According to vdW-DF-C09, Li2CdSiS2Se2 (space group Cc) has an electron effective mass of 0.22 mₑ. According to TASK, HgSe (space group P3221) (+2.4% uniaxial strain along [1-100]) has an electron effective mass of 0.53 mₑ. When unstrained HgSe (zinc blende, F-43m) is measured, the electron mass is 0.03 m_e. According to GGA-PBEsol, Ba2Ca4Si3GeO14 (space group Pm) has an electron effective mass of 0.47 mₑ. At the GGA-PBEsol level, AgBi2S3Cl (space group P21/m) shows an electron effective mass of 0.32 mₑ. According to GGA-PBEsol, TiMnO4 (space group P2_1/c) (-2% biaxial strain in the (001) plane) (remark: doubtful) has an electron effective mass of 0.62 mₑ. According to TASK, Mg2HgZnSeTe3 (space group Pmm2) has an electron effective mass of 0.22 mₑ. At the PBEsol+D3 level, cuprite Cu2O (+6.75% shear strain between [110] and [001]) shows an electron effective mass of 0.95 mₑ. When unstrained Cu2O (cuprite, Pn-3m) is measured, the electron mass is 0.99 m_e. According to GGA-PBEsol, Zn2GaBiO6 (space group R3) (remark: doubtful: the gap is so narrow that the bands may be inverted) has an electron effective mass of 0.16 mₑ. At the GGA-PBEsol level, Rb2K2ZnP2 (space group R-3m) shows an electron effective mass of 0.26 mₑ. At the vdW-DF-C09 level, AgAlGeS4 (space group I-4) (+1% uniaxial strain along [001]) (remark: doubtful) shows an electron effective mass of 0.86 mₑ. According to mBJ, BaSiSb2O8 (space group C2/m) (on the lattice of BaSiP2O8) has an electron effective mass of 0.63 mₑ. According to GGA-PBEsol, Pb3CdSeTe3 (space group Cm) (+3% biaxial strain in the (001) plane) (remark: doubtful) has an electron effective mass of 0.17 mₑ. At the MS0 level, C2H6Hg2O6S2 (space group C2/c) (at 4.5 GPa) shows an electron effective mass of 0.67 mₑ. According to DFT-LDA, CaSnC2O6 (space group R-3) (+1.5% biaxial strain in the (0001) plane) has an electron effective mass of 1.10 mₑ. According to GGA-PBEsol, InScZnO4 (space group R3m) has an electron effective mass of 0.26 mₑ. At the r²SCAN+D3(BJ) level, C2H6Hg (space group P2_1/c) shows an electron effective mass of 0.84 mₑ.